PBE predicts that Pb$_4$V$_2$O$_4$(Se$_2$O$_5$)(SeO$_3$)$_4$ (Fdd2, #43) has a formation energy from the elements of -1.25 eV/atom.
MS2 gives chalcopyrite-type ZGP a formation energy from the elements of -0.21 eV/atom. Experimentally, ZnGeP2 (I-42d) has a formation enthalpy of -96.7 kJ/mol.
LAK gives rock-salt lithium chloride a formation energy from the elements of -2.15 eV/atom. Experiment gives LiCl (Fm-3m) a formation enthalpy of -2.117 eV/atom (298 K).
revPBE gives WOCl$_4$ (tungsten(VI) oxytetrachloride) (I4, #79) (remark: the highest polar mode's) a zone-centre transverse optical phonon frequency of 1005 1/cm.
AM05 predicts that BaMgF4 (Cmc21) has an orientation-averaged shear modulus G of 29.5 GPa, a Young's modulus (isotropic average) of 75.7 GPa, an isotropic Poisson's ratio of 0.284, a second-order elastic constant C$_{11}$ of 133 GPa, a second-order elastic constant C$_{12}$ of 33.9 GPa and a second-order elastic constant C$_{13}$ of 62.7 GPa. As measured, BaMgF4 (Cmc21) has a shear modulus of 33.18 GPa (orthorhombic, 293 K, Hill average of single-crystal constants, ultrasonic pulse) and a Poisson's ratio of 0.269 (orthorhombic, 293 K, Hill average of measured single-crystal constants, ultrasonic pulse).
r2SCAN predicts that xenotime-type lutetium orthophosphate has a formation energy from the elements of -3.26 eV/atom. In the lab, it shows a formation enthalpy of -1956 kJ/mol, or -3.378 eV/atom (powder, 298.15 K, oxide-melt solution calorimetry).
r2SCAN0 predicts that CsTa3O6(SeO3)2 (P-3m1, no. 164) has an a of 5.520 Å and a c lattice constant of 10.622 Å. Experiment gives CsTa3O6(SeO3)2 (P-3m1) a = 5.515, c = 10.571 Å (293 K, diffraction).
HSE06 predicts that PtAs2 (Pa-3) has a θ$_D$ of 394 K. Experiment gives it a Debye temperature of 325 K (approximate).